DFT results

When trinickel nitride (P6_322, No. 182) (+1% biaxial strain in the (0001) plane) is calculated with DFT (PBE), the calculated band-gap energy is 0.00 eV.

We ran PW91 on ordered Mg0.5Cd0.25Zn0.25O (P4/mmm, No. 123) (-1% biaxial strain in the (100) plane) and found that its wavenumber of the lowest-lying optical phonon at the Brillouin zone centre (negative if imaginary) is 108.6 1/cm.

We ran DFT (PBEsol) on ordered Hg0.5Cd0.5Se (P3m1, No. 156) and found that its enthalpy of formation is -0.37 eV/atom.

We ran MACE-MPA-0 (machine-learned potential) on Cu5Ag2Mn3 (P4/mmm, No. 123) and found that its wavenumber of the lowest-lying optical phonon at the Brillouin zone centre (negative if imaginary) is 55.19 1/cm.

When Pd5PtFeMn (Pmmm, No. 47) (on the lattice of MnFePtNi5) is calculated with DFT (PBEsol), the net spin moment is 1.01 μB per atom.

We ran DFT (PBEsol) on CuHf (R-3m, No. 166) and found that its electronic density of states near the Fermi level (within about 0.2 eV) is 1.118 states/eV per atom, its Fermi velocity averaged over the Fermi surface is 3.339 10⁵ m/s and its energy relative to the Cm phase is 311.7 meV atom⁻¹.

When Ni3Fe5 (Cmmm, No. 65) is calculated with DFT (PBE), the enthalpy of formation is 0.00 eV/atom.

We ran PET-MAD-S 1.6 (machine-learned potential) on C5Ge3Si2 (Cm) and found that its volume per atom is 11.4 Å³ per atom.

We ran DFT (r2SCAN) on Al2Sc5P7 (C2/m, No. 12) and found that its electronic density of states near the Fermi level (within about 0.4 eV) is 0.110 states/eV per atom.

We ran DFT (r2SCAN) on VHf2TiO8 (Pmmm, No. 47) and found that its largest on-site spin moment is 1.014 μ_B.

When NbZrGe2Si2 (C2, No. 5) is calculated with DFT (PBE), the volume per atom is 16.5 Å³ per atom.

When iron orthotantalate (P2/c, No. 13) is calculated with LAK (remark: doubtful: it includes the strain energy of another functional's geometry), the energy relative to the P21/c phase is -41.69 meV atom⁻¹.

When CuMgPCl (R3m, No. 160) is calculated with PBE+D3(BJ), the electronic density of states near the Fermi level (within about 0.2 eV) is 0.268 states/eV per atom and the Fermi velocity averaged over the Fermi surface is 6.148 10⁵ m/s.

When PtSSe (P3m1, No. 156) (P3m1 order with 60% unlike pairs) is calculated with rev-vdW-DF2 (remark: doubtful: it relaxed to a cell whose proportions differ from the given one's by over 8%), the electronic density of states near the Fermi level (within about 0.4 eV) is 0.171 states/eV per atom.

We ran DFT (PBE) on BiInCs2BrCl5 (I4mm, No. 107) and found that its calculated band-gap energy is 1.40 eV.

We ran PBE+D3(BJ) on As2AlB3N6 (P3m1) (at 8 GPa) and found that its volume strain ε_V is -12.03 %.

We ran LDA+SOC on Ga3N2Sb (P3m1, No. 156) (+2.25% biaxial strain in the (0001) plane, other dimensions held) (remark: doubtful: the k-mesh, or the interpolation on it, may be too coarse) and found that its electronic density of states near the Fermi level (within about 0.2 eV) is 0.185 states/eV per atom.

When ordered Na0.5Li2.5Bi (P3m1, No. 156) is calculated with DFT (r2SCAN), the c33 is 53.65 GPa, the c44 is 13.24 GPa, the Poisson's ratio (Hill) is 0.190, the longitudinal wave velocity of the polycrystalline aggregate is 3.399 km s⁻¹, the polycrystalline shear wave velocity is 2.102 km s⁻¹ and the elastic-constant Debye temperature T_D is 243.2 K.

Measurements on GaTe (C2/m) find a volume of 29.94 Å³/atom (diffraction). We ran revPBE+D3 on ε-gallium(II) telluride and found that its volume per atom is 31.8 Å³ per atom.

We ran DFT (PBE) on Co6WTa (P4/mmm, No. 123) (remark: doubtful: it includes the strain energy of another functional's geometry) and found that its enthalpy of formation is -0.13 eV/atom.

When ordered PbTe0.5S0.5 (P4/mmm, No. 123) is calculated with CHGNet 0.3.0 (machine-learned potential), the volume per atom is 31.6 Å³ per atom.

Experimentally, FeCo (Pm-3m) has a volume of 11.66 Å³/atom (diffraction). When FeCo (Cm, No. 8) is calculated with MACE-MPA-0 (machine-learned potential), the volume per atom is 11.6 Å³ per atom.

Experimentally, GaS (P63/mmc) has a smallest direct gap of 3.05 eV (hexagonal). When beta-GaS (P63/mmc) is calculated with HSE06@PBE, the calculated direct gap E_g,dir is 2.691 eV.

As measured, unstrained TiO2 (P42/mnm) has a volume of 10.41 Å³/atom (diffraction). We ran GFN1-xTB (tight binding) on titania(B) (-2% uniaxial strain along [010]) and found that its volume per atom is 10.5 Å³ per atom.